Compound	Symmetry	System	Functional	Remark	Calculated band gap [eV]	expt.
La$_{4}$Ni$_{6}$Pt$_{2}$SiGe$_{7}$	I-42m, No. 121	-	HISS	-	0.0	-
Sr$_{2}$CoTcO$_{6}$ (strontium cobalt technetium oxide)	I4/m, No. 87	(100)-oriented surface, 8.2 Å film	HISS	not the ground state	2.1	-
TiNbMo$_{4}$ intermetallic	Cmmm, No. 65	(010)-oriented surface, 14.3 Å film	r²SCAN	-	0.0	-
Pb$_{2}$Ta$_{15}$O$_{32}$ (lead tantalum oxide)	R-3, No. 148	-	HSE06	-	0.0	-
Ta$_{11}$NbSe$_{48}$I$_{4}$	P2, No. 3	-	GW (G0W0@r2SCAN)	doubtful: the cells may differ in a second way, such as a distortion that only some of them made, so their differences needn't come from the stated change	0.7	-
LaNiO$_{3}$ (lanthanum nickel oxide)	C2/c, No. 15	-	HSE06	-	0.0	LaNiO3 (R-3c): band gap 0 eV (a metal, no gap)
As$_{4}$O$_{2}$SeS$_{3}$	Cm, No. 8	-	HSE06+D3	-	1.9	-
Li4RbK3Te4	No. 107	-	optB88-vdW	-	2.2	-
ScCoPdAl intermetallic	F-43m, No. 216	(110)-oriented surface, 4.3 Å film	r²SCAN	-	0.0	-
ordered AgTe$_{0.5}$S$_{1.5}$	Cc, No. 9	-	DD-r2SCANH	-	2.5	-
Pd$_{4}$Cu$_{3}$Ga$_{2}$ intermetallic	-	slab model of the (10-10) surface, about 7 Å thick (on the ordered crystal's own axes)	HISS	-	0.0	-
In4Ga2SbP5	C2	-	HSE06	-	1.1	-
LaSb$_{2}$O$_{4}$I	P4/mmm, No. 123	-	HSE06	-	1.2	-
TaMo intermetallic	I4/mmm, No. 139	(110)-oriented surface, 11.2 Å film	HSE06	-	0.0	-
ZrNbGa intermetallic	P4/nmm, No. 129	(100)-oriented surface, 3.8 Å film	r²SCAN	-	0.0	-
TiTa2Si2	P4/mbm	(100) surface, 13.2 Å film	r2SCAN+SOC	-	0.0	-
Na3LiS4	C222	-	HSE06	-	2.6	-
AuSn$_{3}$Sb (gold tin antimonide)	P2$_{1}$/c, No. 14	(001)-oriented surface, 17.8 Å film	r2SCAN+rVV10	-	0.0	-
In$_{2}$AlP$_{3}$ (indium aluminum phosphide)	Cmc2$_{1}$, No. 36	(110)-oriented surface, 8.0 Å film	r²SCAN	-	2.2	-
ScZrTaO$_{6}$ (scandium zirconium tantalum oxide)	P4$_{2}$nm, No. 102	-	WC	-	3.2	-
La$_{2}$Pd$_{6}$B (lanthanum palladium boride)	R-3m, No. 166	-	HSEsol	-	0.0	-
CsSnSe$_{3}$ (cesium tin selenide)	P-1, No. 2	(100)-oriented surface, 11.8 Å film	HSE06	-	2.2	-
ScTiGe$_{4}$ (scandium titanium germanide)	Amm2, No. 38	(010)-oriented surface, 7.5 Å film	r²SCAN	-	0.0	-
NbVMn$_{2}$ intermetallic	P4/mmm, No. 123	(110)-oriented surface, 6.2 Å film	vdW-DF2	-	0.0	-
XA-type Fe$_{2}$CoSi	-	(110)-oriented surface, 3.9 Å film	optB88-vdW	-	0.0	-
CdSnO$_{3}$ (cadmium tin oxide)	P2$_{1}$/m, No. 11	(010)-oriented surface, 8.1 Å film	SG4	-	0.8	bulk CdSnO3 (Pnma): optical gap 3.0 eV (at an unstated temperature)
Ca$_{3}$In$_{3}$Sn$_{2}$ intermetallic	Cmcm, No. 63	(001)-oriented surface, 16.3 Å film	HISS	-	0.0	-
Sr$_{4}$Ag intermetallic	Fdd2, No. 43	-	HSE06	-	0.0	-
SnS (tin sulfide)	P4/nmm, No. 129	(001)-oriented surface, 11.8 Å film	PBEsol	-	0.9	bulk SnS (alpha-SnS, orthorhombic Pnma): band gap 1.05 eV
TaMo$_{2}$Si$_{6}$ (tantalum molybdenum silicide)	C2/m, No. 12	-	vdW-DF3-opt1	-	0.0	-
SmB2C2	P4/mbm	-	HISS	-	0.0	-
Cu$_{4}$Cd$_{2}$Si$_{2}$TeSe$_{7}$	Cm, No. 8	-	HSE06	-	0.0	-